Cs3 Rb1 S2 (space group #115); DFT-r2SCAN; mean atomic volume 43.8 A^3/atom
SrGa2O4 (space group Pnma); rMS-RPBEl (remark: doubtful: it includes the strain energy of another functional's geometry); formation energy per atom -1.94 eV per atom
Ag1 Au2 Mo1 (space group #123); DFT-r2SCAN; basal-plane ρλ 8.115 10⁻¹⁶ Ω m²; (ρλ)_c 16.52 10⁻¹⁶ Ω m²
La1 N1 Ru2 Si2 (space group #139); DFT-r2SCAN; lowest q = 0 optical phonon frequency ν_opt (minus sign if imaginary) 72.94 cm⁻¹
O1 Sb2 Se2 (space group #12); DFT (LDA); formation energy per atom -0.57 eV per atom
Ag1 Li1 Te2 Zn1 (space group #156); DFT (LDA) (remark: doubtful: the gap is so narrow that the bands may be inverted); CBM effective mass 0.06 m_e
Al3 As2 In1 P2 (space group #38); PET-MAD-S 1.6 (machine-learned potential); formation energy per atom -0.58 eV per atom
Cd2 Hg1 Mg1 Te4 (space group #25); HISS; theoretical band-gap energy 1.77 eV
Ag2 Sb1 (space group #225); BEEF-vdW; bulk modulus B 52 GPa
Se3 Zr1 (space group #11), +1.5% biaxial strain in the (001) plane; SCAN+rVV10; mean atomic volume 24.6 A^3/atom; vs measured: unstrained Se3 Zr1 (P21/m): volume = 23.89 Å³/atom (diffraction)
HgGeS (space group P3m1), +2.4% biaxial strain in the (0001) plane, other dimensions held; BEEF-vdW; strain-induced change in total energy 4.678 meV atom⁻¹; average in-plane normal stress (+ tensile, − compressive) 1.082 GPa
Ge1 Si1 (space group #8), at 3 GPa; DFT-r2SCAN; mean atomic volume 20.7 A^3/atom